[HSE] cubic palladium diselenide in Pa-3: volume = 19.9 Å³/atom; vs measured: PdSe2 (Pbca): volume 21.20 Å³/atom (diffraction)
[OFR2] CsKH2Cl4 in I422: volume = 26.0 Å³/atom
[HSE] InAl3P4 in Amm2: volume = 21.7 Å³/atom
[GGA-PBEsol] tetragonal Pd2AuGa in P42/mmc: volume = 15.1 Å³/atom